DFT results

Task: estimate the HSE06 hybrid DFT result for TlBaO2Br (space group C2/m, no. 12).
Answer: calculated minimum direct band gap 4.10 eV, calculated density 5.92 g cm⁻³ and energy above the lowest-energy combination of other phases 11 meV/atom

Task: estimate the r2SCAN meta-GGA result for Li2GeSi (space group P4/mmm).
Answer: formation energy -0.18 eV per atom

Q: What does r²SCAN+U give for Li3Fe2GaO6 (space group P-3m1)?
A: The calculated density is 4.57 g cm⁻³ and the energy above the lowest-energy combination of other phases is 32 meV/atom.

Q: What does r2SCAN meta-GGA give for Y3Co2N3 (space group I4/mmm, no. 139)?
A: The atomic volume is 14.4 A^3/atom.

Task: estimate the HSE06 hybrid DFT result for RbBiF4 (space group P4/mmm, no. 123).
Answer: calculated energy band gap 4.88 eV

Task: estimate the HSE06 hybrid DFT result for Mg2ScO2(BO3) (space group Pm).
Answer: calculated energy band gap 4.42 eV

Q: What does r2SCAN meta-GGA give for Na3Fe5O8 (space group P-4, no. 81)?
A: The calculated minimum direct band gap is 0.70 eV.

Q: What does GGA-PBE give for CsCr5Te2S6 (space group C2/m, no. 12)?
A: The net magnetic moment μ is 0.00 μB per atom.

Experimentally, Ag2HgSnS4 (orthorhombic) has a density of 5.774 g/cm³ (calculated from lattice parameters, X-ray).
Task: estimate the r²SCAN+rVV10 result for Ag2HgSnS4 (space group P-42c, no. 112).
Answer: calculated density 5.66 g cm⁻³, energy above the lowest-energy combination of other phases 17 meV/atom and cohesive energy Ec 3.15 eV per atom

Task: estimate the r2SCAN meta-GGA result for NaNiSn3 (space group Pm-3m, no. 221).
Answer: calculated density 5.76 g cm⁻³, energy above the lowest-energy combination of other phases 271 meV/atom, cohesive energy Ec 3.03 eV per atom and D(EF) 0.59 per eV per atom

Q: What does HSE06 hybrid DFT give for Ra2PdUO6 (space group I4/m, no. 87)?
A: The calculated minimum direct band gap is 2.80 eV.

Q: What does r2SCAN meta-GGA give for ReFeAl2 (space group P4/nmm, no. 129)?
A: The net magnetic moment μ is 0.00 μB per atom.

Experiment gives ZrNi5 (F-43m) a formation enthalpy of -210 kJ/mol.
Task: estimate the r2SCAN meta-GGA result for ZrNi5 (space group P6/mmm, no. 191).
Answer: formation energy -0.27 eV per atom

Q: What does r²SCAN+rVV10 give for Tl2AlF5 (space group P4/mmm, no. 123)?
A: The bulk modulus B is 37 GPa.

Task: estimate the r2SCAN meta-GGA result for K2NaSbS3 (space group Cmc2_1, no. 36).
Answer: atomic volume 30.2 A^3/atom

Q: What does r²SCAN+U give for BaFeF4 (space group I4/mcm)?
A: The net magnetic moment μ is 0.67 μB per atom.

Task: estimate the r²SCAN+rVV10 result for AcRhTe (space group P2_13, no. 198).
Answer: shear modulus 21.6 GPa and elastic modulus (E) 59.4 GPa

Task: estimate the r²SCAN+U result for MgFeO3 (space group R3, no. 146).
Answer: calculated density 4.34 g cm⁻³

Experiment gives InBO3 (R-3c) a band gap of 5.3 eV (calcite type, powder).
Q: What does HSE06 hybrid DFT give for calcite-type InBO3?
A: The calculated energy band gap is 4.71 eV.

Task: estimate the the Bethe-Salpeter equation (on r²SCAN's bands) result for orthorhombic LaLuO3 (gap: HSE06).
Answer: lowest singlet exciton binding energy from the Bethe–Salpeter equation 0.645 eV, first bright exciton energy above S1 0.000 meV, total oscillator strength per unit volume of the lowest-energy bright exciton 0.34 per nm³, polarization-maximized oscillator strength of the lowest bright excitonic transition 1.0 per nm³ and singlet–triplet energy gap ΔEST 21.2 meV

Task: estimate the r2SCAN meta-GGA result for SrAl2ThO6 (space group P4/mmm).
Answer: calculated density 7.29 g cm⁻³, energy above the lowest-energy combination of other phases 41 meV/atom and cohesive energy Ec 6.74 eV per atom

Q: What does r2SCAN meta-GGA give for Ba2TiGeO6 (space group Fm-3m, no. 225)?
A: The formation energy is -2.88 eV per atom.

Task: estimate the r2SCAN meta-GGA result for CuIn2PN4 (space group I-4).
Answer: net magnetic moment μ 0.00 μB per atom

Task: estimate the r2SCAN meta-GGA result for EuRhGe (space group I4_1md, no. 109).
Answer: highest magnetic moment on any atom 6.72 μ_B, saturation magnetization 0.00 T, absolute value of the spin polarization at EF 0.0 % and magnetic energy difference ΔE = E_other − EFM (lowest-energy other order) -12.6 meV per magnetic atom